Calculated properties

| compound | space group | case | functional | remark | result | measured |
|---|---|---|---|---|---|---|
| cubic silver oxide | Pn-3m | (001) in-plane biaxial strain of +0.8% | PBEsol | without LO-TO splitting | highest phonon wavenumber at q = 0 (without LO–TO splitting) 569 cm-1 | unstrained Ag2O (Pn-3m): highest zone-centre phonon 540 cm⁻¹ (powder, 300 K, far-infrared absorption) |
| HfZrSnSiO8 | Pmmm | - | PBEsol | - | lattice constant a 3.092 Å; unit cell dimension b 6.601 Å; cell parameter along the c axis 6.702 Å; ρ_calc 6.609 g/cm^3; average distance from each atom to its closest neighbor 1.964 Å | - |
| Pt4Na7Sb | R3m | on the lattice of Pt4Bi7Sb | WC | - | theoretical Eg 0.0 eV | - |
| Ti2InN | P63/mmc | -0.75% uniaxial strain along [11-20] | PBEsol | - | average DOS within approximately ±0.2 eV of the Fermi level 0.543 states/eV per atom; total energy per atom referenced to zero strain 0.527 meV atom⁻¹; uniaxial tensile stress (negative in compression) -1.649 GPa | - |
| WPtSe4 | P2/m | - | r2SCAN+rVV10 | - | formation energy per atom -0.3 eV atom⁻¹ | - |
| In3Na5O4 | Fmmm | - | PBE | - | average DOS within approximately ±0.4 eV of the Fermi level 0.309 states/eV per atom | - |
| RuAs2 (ruthenium diarsenide) | Pnnm | at the lattice parameters of FeAs2 | PBEsol | - | average distance from each atom to its closest neighbor 2.331 Å; mean Ru-site bond distance (CN = 6) 2.368 Å | - |
| MoRuSi | F-43m | - | PBE | doubtful: it includes the strain energy of another functional's geometry | formation energy per atom -0.2 eV atom⁻¹ | - |
| SnSiGe2O8 | P2/m | +3.38% shear strain between [001] and [010] | PBEsol+D3(BJ) | doubtful: the differences between the cells may be largely numerical noise or rounding | directional harmonic mean hole mass ⟨1/mh*⟩⁻¹ 1.422 mₑ | - |
| ordered Hf0.5Zr0.5W2 | F-43m | - | PBE | - | lattice constant a 7.638 Å; ρ_calc 14.98 g/cm^3; average distance from each atom to its closest neighbor 2.855 Å; shortest bond length from W to its first coordination sphere 2.700 Å; longest center-to-vertex distance in the W coordination polyhedron 2.701 Å | - |
| ScIn2AlO6 | R3 | (0001) in-plane biaxial strain of +2.4% | PBEsol | - | V/N 12 Å3/atom | - |
| AgNO2 (silver nitrite) | Imm2 | - | HSE06@PBE | - | theoretical Eg 2.8 eV | - |
| ordered NbAs0.5P0.5 | Imm2 | (001) in-plane biaxial strain of -1.5% | revTPSS | - | average DOS within approximately ±0.2 eV of the Fermi level 0.171 states/eV per atom | - |
| TaN (tantalum nitride) | P6_3/mmc | - | PBE | - | average DOS within approximately ±0.2 eV of the Fermi level 0.254 states/eV per atom | - |
| CoNi2Cu | Cmmm | - | PBE | - | formation energy per atom 0.1 eV atom⁻¹ | - |
| Ni3Ag3Sn2 | P-4m2 | (110) in-plane biaxial strain of -1% | PBE | - | lattice constant a 4.344 Å; cell parameter along the c axis 6.745 Å; ρ_calc 9.619 g/cm^3; average distance from each atom to its closest neighbor 2.705 Å; shortest bond length from Ag to its first coordination sphere 2.709 Å; longest center-to-vertex distance in the Ag coordination polyhedron 3.372 Å | - |
| CoMgF4 | Cmmm | - | SevenNet-0 (machine-learned potential) | - | V/N 12 Å3/atom | - |
| YAlGa2N4 | I-4 | uniaxial strain ∥ [001]: +1.6% | r2SCAN | - | directional harmonic mean hole mass ⟨1/mh*⟩⁻¹ 1.808 mₑ; total energy per atom referenced to zero strain 0.848 meV atom⁻¹; uniaxial tensile stress (negative in compression) 1.429 GPa | - |
| zincblende Sn0.5Ge0.5 | - | at a pressure of 4.5 GPa | PBEsol | - | DOS at the Fermi level 0.024 states/eV per atom | - |
| BaSb2Te4 | - | sheet, on the lattice of PbSb2Te4 | vdW-DF | - | CBM depth below vacuum 4.5 eV | - |
| half-Heusler LuAuSn | - | at a pressure of 2 GPa | r2SCAN | - | V/N 24 Å3/atom | LuAuSn (F-43m) at ambient pressure: volume 23.58 Å³/atom (diffraction) |
| chalcopyrite beryllium silicon nitride | - | uniaxial strain ∥ [001]: +0.8% | HSE06@PBE | - | theoretical minimum vertical band gap 4.941 eV | - |
| CoIr2Si6 | P-3m1 | at the lattice parameters of CoNi2Si6 | PBEsol | - | average DOS within approximately ±0.2 eV of the Fermi level 0.275 states/eV per atom | - |
| SrSnBr4 | P4/nmm | at a pressure of 4 GPa | r2SCAN+rVV10 | - | lattice constant a 5.407 Å; cell parameter along the c axis 11.20 Å; ρ_calc 5.334 g/cm^3; average distance from each atom to its closest neighbor 2.901 Å; shortest bond length from Br to its first coordination sphere 2.700 Å; longest center-to-vertex distance in the Br coordination polyhedron 3.386 Å | - |